Computed values

r²SCAN+D3(BJ) run on CdAg2SiSeTe3 (Cm, no. 8), (010) surface plane, 13.1 Å film finished: CBM depth below vacuum = 4.37 eV
PBE0 run on Cd3ZnS4 (Cm) finished: calculated band gap = 2.97 eV
r2SCAN meta-GGA run on RuOs2Pd4 intermetallic (C2/m, no. 12) finished: average DOS within approximately ±0.4 eV of the Fermi level = 1.004 states/eV per atom, energy relative to the composition-weighted average of Os3Pd4 and Ru3Pd4 in their C2/m forms = -3.169 meV atom⁻¹
DFT (PBEsol) run on Ga3InP3Sb (Pmm2, no. 25), Sb_In^{0}, 32-atom cell, from the pure elements finished: E_form = 1.27 eV
r2SCAN meta-GGA run on SrAgGe3 (strontium silver germanide) (I4mm, no. 107), (100) surface plane, 9.1 Å film finished: mean nearest-neighbour distance = 2.728 Å, geometric slab thickness excluding atomic radii = 7.111 Å, minimum interatomic distance = 2.548 Å
HSE06 hybrid DFT run on Hf2TaSi2 (P4/mbm), (100) surface, 6.8 Å film finished: calculated band gap = 0.00 eV
DFT-LDA run on Co2Al5 intermetallic (P6_3/mmc, no. 194), Fe_Co (6-fold site), 1 in 8 finished: average DOS within approximately ±0.4 eV of the Fermi level = 0.380 states/eV per atom
DFT (PBEsol) run on Mg2FeO4 (magnesium iron oxide) (Fddd, no. 70) (remark: doubtful: it relaxed to a cell whose proportions differ from the given one's by over 8%) finished: average DOS within approximately ±0.4 eV of the Fermi level = 0.394 states/eV per atom, electron spin polarization in an energy window around EF = 99.83 %, largest atomic spin magnetic moment = 3.008 Bohr magnetons
PET-OMat-S (machine-learned potential) run on Mo3Co2NiSi3 (P3m1), (11-20) surface, 3.8 Å film finished: surface energy γ = 1.64 J/m^2
HSE06 hybrid DFT run on Zr5Ru intermetallic (P4/mmm, no. 123), (110) surface plane, 9.2 Å film finished: calculated band gap = 0.00 eV
PBEsol+SOC run on CeNiAs (P-6m2) finished: largest atomic spin magnetic moment = 0.433 Bohr magnetons, max. abs. orbital moment on a single atom = 0.244 Bohr magnetons
PET-OMat-S (machine-learned potential) run on Pd6AgBi intermetallic (P4/mmm, no. 123), Ag_i^{0}, 32-atom cell, from the pure elements finished: E_form = 3.46 eV
DFT (PBEsol) run on Y3Bi2S (yttrium bismuth sulfide) (P-3m1, no. 164) finished: K0 = 70 GPa
HSE12s run on NiPS (P21/c), (010) surface, 10.9 Å film (remark: doubtful: it includes the strain energy of another functional's geometry) finished: surface energy γ = 0.20 J/m^2
DFT (PBEsol) run on BaAg2 intermetallic (P6/mmm, no. 191), (11-20) surface plane, 9.6 Å film finished: surface energy γ = 0.71 J/m^2
mBEEF run on rock-salt SnSe (Fm-3m) finished: V/N = 27.0 Å3/atom; vs measured: volume = 27.27 Å³/atom (diffraction)